{"formula": "orthorhombic CaTiO3", "sg": "No. 62", "xc": "DFT-PBEsol", "crystallographic density D_x [g/cm^3]": 4.10, "energy relative to the most stable decomposition products [meV/atom]": -30, "experimental value": "density = 4 g/cm³"}
{"formula": "Sb2SiSe4", "sg": "P42/m", "case": "(120) surface", "xc": "r²SCAN+rVV10", "surface energy per unit area [J m⁻²]": 0.29}
{"formula": "LiSi6N4", "sg": "P1", "case": "neutral N vacancy", "xc": "DFT-r2SCAN", "ΔM_tot per vacancy [Bohr magnetons]": 0.00}
{"formula": "Sr4SnSe2S3", "sg": "No. 44", "case": "(0 1 0) slab", "xc": "DFT-r2SCAN", "surface energy per unit area [J m⁻²]": 0.34}
{"formula": "CaBe2Ge2-type SmNi2As2", "xc": "DFT-r2SCAN", "E_form [eV per atom]": -0.89}
{"formula": "Ba3NTe", "sg": "No. 221", "case": "(1 1 0) slab", "xc": "DFT-r2SCAN", "remark": "perhaps lowered by a distortion", "surface energy per unit area [J m⁻²]": 0.19}
{"formula": "Na2PdSe2", "sg": "Cmc21", "xc": "r²SCAN+rVV10", "crystallographic density D_x [g/cm^3]": 4.69, "energy relative to the most stable decomposition products [meV/atom]": -33, "cohesive energy per atom [eV per atom]": 3.36}
{"formula": "La2BiInN2", "sg": "No. 186", "xc": "DFT-HSE06", "E_form [eV per atom]": -0.83}
{"formula": "Al12Zr35N25", "sg": "C2/m", "xc": "DFT-PBEsol", "G-modulus [GPa]": 120, "E [GPa]": 297}
{"formula": "Sr5Sc2Nb3Te5", "sg": "No. 139", "xc": "DFT-PBEsol", "incompressibility [GPa]": 44}
{"formula": "Mn5FeCr6N12", "sg": "No. 99", "case": "neutral Vac_N center, in the nitrogen-rich limit", "xc": "DFT-r2SCAN", "defect formation enthalpy ΔH_f [eV]": 0.61}
{"formula": "CuGaO2", "sg": "No. 33", "case": "without spin polarization", "xc": "HSE06+D3", "computed energy gap [eV]": 1.01, "experimental value": "CuGaO2 (Pna21): band gap = 1.47 eV (powder, diffuse reflectance absorption edge)"}
{"formula": "HfNi10ZnGa8", "sg": "I4/m", "xc": "DFT-r2SCAN", "E_form [eV per atom]": -0.37}
{"formula": "Ti3Nb2Au3C4", "sg": "No. 194", "xc": "DFT-PBEsol", "average volume per atom [Å³ per atom]": 12.7}
{"formula": "Mg6Ni16Si7", "sg": "Fm-3m", "xc": "DFT-r2SCAN", "magnetic moment per atom [μB per atom]": 0.00}
{"formula": "Ta4HgSe", "sg": "No. 99", "xc": "r²SCAN+rVV10", "crystallographic density D_x [g/cm^3]": 14.56, "cohesive energy per atom [eV per atom]": 6.25, "DOS(E_F) [per eV per atom]": 0.646}
{"formula": "Co10Ag14Ge3", "sg": "No. 147", "xc": "a learned potential, on a structure that the potential relaxed and DFT didn't", "volume after relaxation with a machine-learning interatomic potential instead of DFT [Å³ per atom]": 14.49, "E_f (MLIP energy and geometry, not DFT-relaxed) [eV per atom]": 0.075, "MLIP energy above competing phases (MLIP-relaxed structure, no DFT relaxation) [meV/atom]": 134}
{"formula": "Zr4Pb3C2", "sg": "P-6m2", "case": "(0001) surface", "xc": "DFT-r2SCAN", "remark": "on (0001), next to Pb", "r2SCAN H2O(g) dissociative chemisorption barrier [eV]": 1.60, "r2SCAN activation energy for dissociation of adsorbed H2O [eV]": 1.70, "r2SCAN saddle-point energy for H2O dissociation [eV]": 1.60, "H2O dissociated-state energy with the fragments next to each other (r2SCAN meta-GGA) [eV]": 1.26}
{"formula": "Li6MgO4", "sg": "No. 63", "xc": "DFT-r2SCAN", "E_form [eV per atom]": -2.09}
{"formula": "HgBe2Te3", "sg": "No. 36", "case": "H_i center", "xc": "the study of a defect (r²SCAN+rVV10, against HSE06's band edges)", "defect formation energy for a midgap Fermi level, minimized over the allowed atomic chemical potentials [eV]": 1.20}
{"formula": "MoPt2-type VPt2", "case": "(0 1 0) slab", "xc": "DFT-r2SCAN", "surface energy per unit area [J m⁻²]": 2.20}
{"formula": "YSc3Rh4Te4", "sg": "No. 215", "xc": "r²SCAN+rVV10", "computed energy gap [eV]": 0.83}
{"formula": "Ca12Hf5GeO24", "sg": "No. 2", "xc": "DFT-r2SCAN", "average volume per atom [Å³ per atom]": 12.9}
{"formula": "Sr3NiCu2", "sg": "No. 62", "xc": "DFT-r2SCAN", "computed energy gap [eV]": 0.00}